| compound | space group | functional | remark | result | experiment |
|---|---|---|---|---|---|
| AlPd2 | Pnma, No. 62 | MS2 | - | volume 14.2 Å³/atom | - |
| KAsSe2 | Cc | PBE0 | - | volume 33.5 Å³/atom | KAsSe2 (P1): volume 30.79 Å³/atom (diffraction) |
| AlTa4C3 MAX phase | - | r²SCAN+D4 | - | elastic constant C33 450 GPa; elastic constant C44 146 GPa; elastic constant C66 177 GPa | - |
| NaCl-type RbBr | - | RPBE | without LO-TO splitting | highest zone-center phonon frequency 62 cm-1 | RbBr (Fm-3m): highest zone-centre phonon 88 cm⁻¹ (film, far-infrared transmission) |
| alpha-Gd | - | vdW-DF2 | - | bulk modulus 34 GPa | bulk modulus 37.9 GPa (hexagonal) |
| Ce6Si4S17 | P-1 | r²SCAN+D4 | - | lattice constant a 8.960 Å; lattice constant b 9.995 Å; lattice constant c 14.311 Å; cell angle α 82.17 degrees; cell angle β 86.99 degrees; cell angle γ 89.40 degrees | - |
| orthorhombic SiSe2 | - | vdW-DF2 | - | calculated band gap 1.40 eV | SiSe2 (phase not stated): band gap 2.4 eV |
| KInSe2 | C2/c | rVV10 | it relaxed far from the starting structure | calculated least direct gap 1.19 eV | KInSe2 (C2/c): band gap 2.71 eV (film, UV/visible spectroscopy) |